[r2SCAN] beryllium telluride (P42/mnm): E_f = -0.40 eV/atom
[r2SCAN+D3(BJ)] CaBi2ZrO6 (R3), at 3 GPa: static εr = 38.3
[PBEsol] fluorite-type PtSn2: volume = 22.5 Å^3/atom [experiment: volume = 22.19 Å³/atom (diffraction)]
[MACE-MPA-0 (machine-learned potential)] Ge6SiO8 (F-43m): E_f = -1.64 eV/atom
[sX-LDA] Sc2InAlN4 (Cmmm): calculated direct band gap = 1.869 eV
[PET-MAD-S 1.6 (machine-learned potential)] YZn3Al4 (P4/mmm): bulk modulus K = 88 GPa
[PET-OMAD-S (machine-learned potential)] AgHg2GaSe4 (I-42m): softest optical mode frequency at q = 0 (negative if unstable) = 23.36 cm-1
[r2SCAN+D3(BJ)] IrSeF (R3m): volume = 17.1 Å^3/atom
[LDA] NiAu4Cu (P4/mmm): electronic density of states near the Fermi level (within about 0.2 eV) = 0.459 states/eV per atom
[OFR2] TaWNb4 (Cmmm): calculated VBM–CBM gap = 0.00 eV
[r2SCAN] ordered Sn0.375Ge0.625 (P-4m2) (remark: without LO-TO splitting): top zone-centre optical mode = 258 cm-1
[r2SCAN] Ta9Sn2Pb (C2/m): volume = 18.7 Å^3/atom
[PBEsol+DMFT] Rh2AuAl (P4/mmm): largest persistent d-electron local moment in the paramagnet = 0.142 μB, largest instantaneous d-electron local moment = 1.183 μB, quasiparticle mass renormalisation = 1.220
[r2SCAN] RbMgInCl6 (P312): static εr = 5.6
[PBEsol] MgTi2Cr (P4/mmm): volume = 16.4 Å^3/atom
[r2SCAN] MnP-type PtGe (Pnma), -1.5% biaxial strain in the (001) plane: longest Pt bond length in the first coordination shell = 3.021 angstrom, relative change in the (001) interplanar spacing = 1.683 %